Computed values

cotunnite-type lead fluoride; GLLB-SC; calculated bandgap energy: 6.96 eV [measured: PbF2 (Fm-3m): band gap 5.84 eV (298 K, reflectance)]